At the r²SCAN level, Cu2InAlS2Se2 [P1] (at 4.5 GPa) shows a calculated band gap E_g of 1.16 eV.
At the HSE level, hexagonal ZrPtAl [P-62m] (-2% uniaxial strain parallel to [1-100]) shows a calculated band gap E_g of 0.00 eV.
According to AM05, orthorhombic GeCSn6 [Cmm2] has a calculated band gap E_g of 0.00 eV.
When CdGeAs2 (I-42d) is measured, the band gap is 0.57 eV. According to WC, CdGeAs2 [Ama2] has a calculated band gap E_g of 0.00 eV.
At the SCAN+rVV10 level, triclinic C4H5N3O2 [P1] (P = 6 GPa) shows a calculated band gap E_g of 2.02 eV.
According to HSE, triclinic CuFeBr2I2 [P1] has a calculated band gap E_g of 2.02 eV.
According to GGA-PBEsol, hexagonal BaPt3Cu2 [P6/mmm] (+1.2% uniaxial strain parallel to [0001]) has a calculated band gap E_g of 0.00 eV.
According to WC, orthorhombic KO [Cmce] (-1.5% uniaxial strain parallel to [100]) has a calculated band gap E_g of 2.49 eV.
At the HSE level, orthorhombic TcPt3O6 [Cmmm] (+3% biaxial strain in (010), no Poisson relaxation) shows a calculated band gap E_g of 0.00 eV.
Measurements on unstrained Si3N4 (c (cubic), Fd-3m) find a band gap of 4.8 eV. At the LDA level, cubic Si3N4 (ε = +1.6% along [110], all other strain components zero) shows a calculated band gap E_g of 3.03 eV.
According to HSE06+D3, WMo3Se8 [P-6m2] (-3% biaxial strain in the (0001) plane) has a calculated band gap E_g of 1.41 eV.
According to GGA-PBEsol, tetragonal BaYMn4P4 [P4/mmm] (P = 1.5 GPa) has a calculated band gap E_g of 0.00 eV.
According to HSE12s, monoclinic InAlTeSe2 [Cm] has a calculated band gap E_g of 1.00 eV.
At the HSE level, CaPdGa [P21/c] shows a calculated band gap E_g of 0.00 eV.
According to HSE06+D3(BJ), orthorhombic SiCl2F3I [Cmce] (P = 2 GPa) has a calculated band gap E_g of 3.34 eV.
At the HSE06+D3(BJ) level, InSbSe4 [P2/m] shows a calculated band gap E_g of 0.00 eV.
According to HSE, cubic Sr6In2O [Fm-3m] (+1% uniaxial strain parallel to [111]) has a calculated band gap E_g of 0.00 eV.
According to WC, cubic TiRhCoCd [F-43m] has a calculated band gap E_g of 0.00 eV.
According to HISS, trigonal Mo3Co4Sn2 [P-3m1] ([1-100]–[0001] shear strain: +1.12%) has a calculated band gap E_g of 0.00 eV.
At the HSE level, orthorhombic CdZnTe2 [Pna2_1] shows a calculated band gap E_g of 1.85 eV.
At the DD-RSH-CAM level, triclinic C4H5NO4Se [P-1] (fixed C4H5NO4S cell) shows a calculated band gap E_g of 5.74 eV.
According to HSE, tetragonal VNi7Ge2 [I4/mmm] (P = 6 GPa) has a calculated band gap E_g of 0.00 eV.
At the HSE level, monoclinic Na4Y2ScInS8 [C2/m] (+3% biaxial strain in (100), no Poisson relaxation) shows a calculated band gap E_g of 2.12 eV.
According to HSE, FeCoPd6 [P4/mmm] (at 2.5 GPa) has a calculated band gap E_g of 0.00 eV.
At the HSE level, In2Ge2S7 [Fd-3m] (at 2 GPa) shows a calculated band gap E_g of 0.00 eV.
At the LDA level, Tl2ZnF4 [I4/mmm] (+1% biaxial strain in the (001) plane) shows a calculated band gap E_g of 3.52 eV.
According to GGA-PBEsol, cubic TiMnFePt [F-43m] has a calculated band gap E_g of 0.00 eV.
According to HSE, rhombohedral BaGeF [R-3m] has a calculated band gap E_g of 0.00 eV.
At the GGA-PBEsol level, tetragonal Ru2NiGa2 [I4mm] shows a calculated band gap E_g of 0.00 eV.
According to PBE0, Au3AsS4 [Pmn21] (remark: doubtful) has a calculated band gap E_g of 0.96 eV.
According to r2SCAN-L, rhombohedral NaBi2TaO6 [R3] (ordering with R3 symmetry, 29% of pairs unlike) has a calculated band gap E_g of 2.67 eV.
At the SCAN level, TaAsS [P4/nmm] shows a calculated band gap E_g of 0.00 eV.